[HSE06] SnSi5Ge6 (C222): calculated band gap = 0.99 eV
[r2SCAN+D3(BJ)] C18H8N4O2 (C2/m), uniaxial strain ∥ [100]: -2%: volume = 9.5 Å³ per atom; vs observed: unstrained C18H8N4O2 (C2/m): volume 10.04 Å³/atom (296 K, diffraction)
[PBEsol] ZrFeRh4 (F-43m): density of states within about 0.2 eV of the Fermi level = 1.175 states/eV per atom, spin polarisation near the Fermi level = -43.54 %, largest spin moment on one atom = 3.176 μB
[MS-PBEl] RaMn2Bi2 (I4/mmm) (remark: not the ground state): magnetic moment = 1.74 μB per atom
[PBEsol] Cd2HgZnSeTe3 (Pmm2): bulk modulus = 46 GPa
[PBEsol] LaMnAl6 (P4/mmm): magnetic moment = 0.30 μB per atom
[r2SCAN] CeBiTe (P4/nmm): magnetic moment = 0.32 μB per atom
[PBEsol] CePd2In (Fm-3m): lowest optical phonon at the zone centre (negative if imaginary) = 32.40 cm⁻¹
[TM] Sn2Te (P6_3/mmc) (remark: doubtful: it relaxed to a cell whose proportions differ from the given one's by over 8%): volume = 28.4 Å³ per atom
[SevenNet-0 (machine-learned potential)] CrHfTaC3 (Imm2): lowest optical phonon at the zone centre (negative if imaginary) = 103.2 cm⁻¹
[PBEsol] Hf2Mn3Fe (R-3m), biaxially strained by +2.25% in the (10-10) plane: magnetic moment = 0.53 μB per atom
[r2SCAN] Cr2TiW2N5 (P3m1), +2% biaxial strain in (0001), no Poisson relaxation: density of states within about 0.2 eV of the Fermi level = 0.447 states/eV per atom, spin polarisation near the Fermi level = 67.85 %, largest spin moment on one atom = 1.914 μB
[PBEsol] LaOsAl4 (Pmma), biaxially strained by +1.2% in the (010) plane (remark: doubtful): energy relative to the unstrained cell = 2.764 meV/atom
[LAK] CeCo3B2 (P6/mmm): density of states within about 0.2 eV of the Fermi level = 0.480 states/eV per atom
[r2SCAN] Ba2P2O7 (dibarium pyrophosphate) (C2/m) (remark: doubtful): hole mass (harmonic mean over directions) = 2.877 m_e
[PBEsol] Au3Ag4 (Immm): density of states within about 0.2 eV of the Fermi level = 0.264 states/eV per atom
[SCAN] Ba2Pd4Zn3Ga (P-4m2): density of states within about 0.2 eV of the Fermi level = 0.446 states/eV per atom
[PBEsol] InGaB2N4 (P1): volume = 9.2 Å³ per atom
[PBEsol] Sr4ZnO5 (I4): calculated band gap = 2.60 eV
[r2SCAN] Ti3Te4 (R-3), -1% biaxial strain in the (0001) plane: strain normal to the (0001) plane = 1.171 %
[GFN1-xTB (tight binding)] ordered Ge1.5Si1.5C2 (R3m), under 2 GPa pressure (remark: doubtful: it relaxed to a cell whose proportions differ from the given one's by over 8%): density of states within about 0.2 eV of the Fermi level = 0.303 states/eV per atom
[SG4] Pb3HgSSe3 (Cm): volume = 27.6 Å³ per atom
[r2SCAN] TlFeF6 (R-3): volume = 13.7 Å³ per atom
[HSE06] Mg2Cd3S3Se2 (Imm2): calculated smallest direct gap = 2.365 eV